Computed values

Formula & Space group & System & Functional & Mean atomic volume [A^3/atom] & experiment \\
\hline
La2SiO5 & C2/c & +3% biaxial strain in the (001) plane & PET-OMat-S (machine-learned potential) & 17.2 & - \\
orthorhombic C$_5$H$_5$Br$_2$N & Pca2$_1$ & - & rVV10 & 13.0 & volume 13.58 Å³/atom (297 K, diffraction) \\
rhombohedral HfSeBr$_2$ & R3m & - & vdW-DF2 & 33.2 & - \\
Fe4SiGe3 & Cm & no spin & PBEsol & 12.5 & - \\